Within GLLB-SC, a sheet of WSeTe (+1% uniaxial strain in its plane, at right angles to a shortest lattice vector) is found to have a hole eff. mass (directional harmonic avg.) of 0.431 m_0.
Ba2ScTaO6 [Pmm2, #25] (-3% biaxial strain in the (010) plane, other dimensions held) was studied in LAK (remark: doubtful), where its hole eff. mass (directional harmonic avg.) equals 1.666 m_0.
Within DFT (LDA), ordered Hf0.5Zr0.25Ti0.25O2 [Pmm2, #25] (at 1.5 GPa) is found to have a hole eff. mass (directional harmonic avg.) of 1.585 m_0.
Within DFT (PBE), Ru4GeSi3 [R3] (remark: doubtful: the gap is so narrow that the bands may be inverted) is found to have a hole eff. mass (directional harmonic avg.) of 1.679 m_0.
Within DFT (PBE), CaZn3O4 [P3m1, #156] is found to have a hole eff. mass (directional harmonic avg.) of 1.004 m_0.
Ge5Si7 [P3m1] was studied in DFT (PBEsol) (remark: doubtful: the gap is so narrow that the bands may be inverted), where its hole eff. mass (directional harmonic avg.) equals 0.176 m_0.
Within DFT (PBEsol), BaPbHf2O6 [P4/mmm, #123] (+0.8% biaxial strain in the (001) plane) (remark: doubtful) is found to have a hole eff. mass (directional harmonic avg.) of 1.465 m_0.
In4SeS3 [P-3m1] (+2% biaxial strain in the (0001) plane, other dimensions held) was studied in PBE+D3(BJ), where its hole eff. mass (directional harmonic avg.) equals 0.164 m_0, its strain-induced change in total energy equals 5.945 meV atom⁻¹ and its average in-plane normal stress (+ tensile, − compressive) equals 1.726 GPa.
Within DFT (PBEsol), cubic indium phosphide [F-43m, #216] (-1.2% biaxial strain in the (001) plane) is found to have a hole eff. mass (directional harmonic avg.) of 0.115 m_0, a strain-induced change in total energy of 2.072 meV atom⁻¹ and an average in-plane normal stress (+ tensile, − compressive) of -1.106 GPa. In the lab, unstrained InP (F-43m) shows a hole mass of 0.56 m_e (300 K).
HfSiC2 [P63mc, #186] was studied in optB88-vdW, where its hole eff. mass (directional harmonic avg.) equals 0.407 m_0.
Zr2Br5Cl3 [P1] (+2.4% biaxial strain in the (010) plane) was studied in PBE+D3(BJ) (remark: doubtful), where its hole eff. mass (directional harmonic avg.) equals 1.810 m_0.
Within DFT (PBE), ordered Ga0.5Al0.5N [P3m1, #156] (+1.5% biaxial strain in the (11-20) plane) is found to have a hole eff. mass (directional harmonic avg.) of 0.571 m_0, a strain-induced change in total energy of 5.837 meV atom⁻¹ and an average in-plane normal stress (+ tensile, − compressive) of 5.636 GPa.
Within DFT (PBE), Pb3SnTi2O9 [P-3m1, #164] is found to have a hole eff. mass (directional harmonic avg.) of 0.570 m_0.
Within DFT (PBE), α-cristobalite SiO2 [P41212] is found to have a hole eff. mass (directional harmonic avg.) of 1.753 m_0, a Hill shear modulus of 41.26 GPa, a Young's modulus (Voigt–Reuss–Hill average) of 64.22 GPa, an elastic stiffness constant C11 of 57.85 GPa, an elastic stiffness constant C12 of 1.67 GPa and an elastic stiffness constant C13 of -6.82 GPa. As measured, it has a shear modulus of 39.1 GPa (α-cristobalite, 298 K, isotropic average), a Young's modulus of 65 GPa (low cristobalite, 296 K), a C11 of 59.4 GPa (single crystal, Brillouin scattering), a C12 of 3.8 GPa (single crystal, Brillouin scattering) and a C13 of -4.4 GPa (single crystal, Brillouin scattering).
Hf2Si3C5 [R3m] was studied in DFT (r2SCAN), where its hole eff. mass (directional harmonic avg.) equals 0.493 m_0.
Within DFT (PBE), InGa3P4 [R3m] (+2.4% uniaxial strain along [1-100]) is found to have a hole eff. mass (directional harmonic avg.) of 0.187 m_0, a strain-induced change in total energy of 4.222 meV atom⁻¹ and a uniaxial stress σ (positive in tension) of 2.656 GPa.